compound, symmetry, functional, volume [Å³ per atom], measured
B2 CoFe, "Pm3̄m, #221", PBEsol, 11, volume = 11.66 Å³/atom (diffraction)
ullmannite-type PdSbS, -, PBE, 21, -
Re1 S1 Te1, "F4̄3m, #216", r2SCAN, 22, volume = 21.19 Å³/atom (diffraction)
Cd1 Mg6 S8 Zn1, "P1̄, #2", MACE-MPA-0 (machine-learned potential), 18, -
LiBaH3, Pm-3m, PBEsol, 12, -
La2YNbO7, Ama2, r2SCAN, 14, -
InGa3N4, Cm, GFN1-xTB (tight binding), 14, -
S4 Sn1 Ti1, "Imma, #74", LDA, 21, -